barium strontium oxide (BaSrO2) (P4/mmm), at 3 GPa by DFT (PBEsol) -> lowest optical phonon at the zone centre (negative if imaginary) -74.65 cm⁻¹, mean electronic relative permittivity 4.173
SnSiO4 (F-43m) by DFT (PBE) -> mean electron mass 0.47 electron masses
BP (P-6m2), (0001) in-plane biaxial strain of +2% by rev-vdW-DF2 -> strain normal to the (0001) plane 0.118 %
barium hafnium zirconium oxide (Ba2HfZrO6) (P4/mmm) by DFT (PBEsol) -> static permittivity 54
rutile-type MoO2 by HSE03 -> calculated band gap 0.0 eV
scandium titanium iridium boride (ScTiIr6B) (F-43m) by DFT (PBE) -> density 16.28 g/cm³, mean distance to the nearest neighbour 2.242 Å, lattice constant a 8.004 Å, mean distance from the Ti site to its 12 nearest neighbours 2.831 Å
silver indium chloride (AgInCl4) (C2/m), (100) in-plane biaxial strain of -0.75% by hybrid DFT (HSE06) -> calculated band gap 2.7 eV
Nb-Ta compound NbTa3 (Cmmm) by r2SCAN+SOC -> density of states within about 0.2 eV of the Fermi level 1.397 states/eV per atom, mean Fermi velocity 4.493 10⁵ m/s
SnCdSeTe (Pmm2) by DFT (r2SCAN) -> density of states within about 0.2 eV of the Fermi level 0.113 states/eV per atom
Au by r2SCAN+D3(BJ) -> bulk modulus 167 GPa [experimental value: bulk modulus = 171 GPa (fcc, 298 K, from elastic constants)]
In2GaAs3 (Cc) by rSCAN (remark: doubtful: it includes the strain energy of another functional's geometry) -> energy relative to the Imm2 order -2.382 meV/atom
barium strontium manganese oxide (BaSr2Mn3O9) (P-3m1) by DFT (PBEsol) (remark: not the ground state) -> energy of formation -2.3 eV per atom
sodium gold bromide (Na3AuBr4) (I4/mmm) by PET-OMAD-S (machine-learned potential) (remark: without LO-TO splitting) -> top optical phonon 166 cm⁻¹
CuLaC2O6 (R-3) by PBE+U+D3 (remark: doubtful) -> hole mass (harmonic mean over directions) 4.697 m_e
lithium tantalum telluride (Li3TaTe4) (Pm-3m) by WC -> density of states within about 0.2 eV of the Fermi level 0.990 states/eV per atom
hafnium zirconium oxide (HfZrO4) (P-4m2), (100) in-plane biaxial strain of -1.5% by WC -> volume 11 Å³ per atom
Ir2GeSi (Pmn21) by DFT (LDA) (remark: doubtful: it includes the strain energy of another functional's geometry) -> energy of formation -0.5 eV per atom
tetragonal SrZrO3 by DFT (r2SCAN) -> mean electron mass 0.69 electron masses
delta′-NbN, [0001] axis strained uniaxially by +1% by DFT (PBEsol) -> lattice constant a 2.951 Å, lattice constant c 5.561 Å, density 8.466 g/cm³, mean distance to the nearest neighbour 2.199 Å, shortest distance from Nb to its first shell of neighbours 2.199 Å, longest distance from Nb to its first shell of neighbours 2.199 Å [experimental value: unstrained NbN (B8_1, P63/mmc): a = 2.967, c = 5.538 Å; unstrained NbN (phase not stated): density = 8470 kg/m³]
WReS2Se2, isolated sheet by DFT (PBE) -> density of states within about 0.2 eV of the Fermi level 0.487 states/eV per atom
W-Mo compound W7Mo (P-4m2) by DFT (PBEsol) -> volume 16 Å³ per atom
Co3NiGeSi3 (R3) by PET-OMat-S (machine-learned potential) -> elastic constant C44 82.58 GPa, Poisson's ratio (Hill average) 0.296, longitudinal speed of sound in a polycrystal 6.578 km/s, transverse speed of sound in a polycrystal 3.538 km/s, elastic Debye temperature 523.1 K
scandium lutetium tantalum oxide (ScLuTa2O8) (P2) by MACE-MPA-0 (machine-learned potential) -> bulk modulus 159 GPa
CrSBr (Pmmn), [001] axis strained uniaxially by -1.6% by rSCAN -> calculated band gap 0.6 eV [experimental value: unstrained CrSBr (FeOCl-type layered, Pmmn): band gap = 1.54 eV (scanning tunnelling spectroscopy)]